- GeSe, 2D form, constrained to the GeS lattice: LDA (remark: doubtful: the gap is so narrow that the bands may be crossed or inverted) calculated direct gap Eg,dir 0.610 eV
- Zn3SSeTe (P3m1), -1.5% biaxial strain in the (0001) plane: HSE06@PBE calculated direct gap Eg,dir 1.050 eV
- AlN (F-43m): GW (G0W0 from PBE) calculated direct gap Eg,dir 5.504 eV [measured: AlN (F-43m): smallest direct gap 5.93 eV (film, spectroscopic ellipsometry)]
- Cd6S5Se (P3m1): PBE calculated direct gap Eg,dir 0.828 eV
- TiSiO4 (I41md), constrained to the GeSiO4 lattice: PBE calculated direct gap Eg,dir 1.667 eV
- Hf2GeSiO8 (I-4): MS2 calculated direct gap Eg,dir 4.868 eV
- Sn2GeSiO8 (Cmmm): HSE06@PBE calculated direct gap Eg,dir 3.283 eV
- Pb2HfSnO6 (P4/mmm): HSE06@PBE calculated direct gap Eg,dir 3.623 eV
- inverse perovskite Ca3SnO, strained +2.4% in shear between [001] and [110]: HSEsol calculated direct gap Eg,dir 0.337 eV
- Ba2ZrSnO6 (P4/mmm): HSE06@PBE calculated direct gap Eg,dir 3.879 eV [measured: BaZr0.5Sn0.5O3 (alloy, Pm-3m): band gap 4.2 eV (UV-vis diffuse reflectance at room temperature)]
- LaLuV2O8 (I-4m2): PBEsol calculated direct gap Eg,dir 2.926 eV
- ordered AlSb0.75P0.25 (P-43m), constrained to the Al4As3P lattice: PBEsol calculated direct gap Eg,dir 0.443 eV
- HfSSe (R3m), +1% uniaxial strain parallel to [1-100]: PBE calculated direct gap Eg,dir 0.326 eV
- InTe (R3m), ε_biax = -1.2% in the (0001) plane: HSE06@PBE calculated direct gap Eg,dir 0.985 eV [measured: unstrained InTe (tetragonal TlSe-type, I4/mcm): band gap 0.4 eV (77 K, scanning tunnelling spectroscopy)]
- 2H-Si0.5Ge0.5: GW (G0W0 from PBE) calculated direct gap Eg,dir 0.941 eV
- scheelite-type YVO4: vdW-DF calculated direct gap Eg,dir 2.779 eV [measured: YVO4 (zircon, I41/amd): band gap 3.8 eV (single crystal, optical absorption and reflectance)]
- Si4C3Ge (P63mc): HSE06 calculated direct gap Eg,dir 0.640 eV
- Zr4O7S (Pmm2): HSE03 calculated direct gap Eg,dir 2.565 eV
- cubic CaTiO3 (Pm-3m): WC calculated direct gap Eg,dir 2.329 eV [measured: CaTiO3 (orthorhombic perovskite, Pnma): smallest direct gap 3.5 eV (Gamma-Gamma, approximate)]
- HfZrSSe3 (P3m1), ε_biax = -1.5% in the (0001) plane: HSE06 (remark: doubtful: the step to a band edge, which was taken from another method's bands, may not hold here) calculated direct gap Eg,dir 1.619 eV
- Zr4S4Te3Se, sheet, on the lattice of Sn4S4Te3Se: LDA (remark: doubtful: the gap is so narrow that the bands may be crossed or inverted) calculated direct gap Eg,dir 0.079 eV
- BaPbTi2O6 (Fm-3m): HSE06 calculated direct gap Eg,dir 3.290 eV
- ZrGeO4 (P4/nbm): MS2 calculated direct gap Eg,dir 4.064 eV
- ScGaAl2N4 (P-42m): HSE06 calculated direct gap Eg,dir 4.663 eV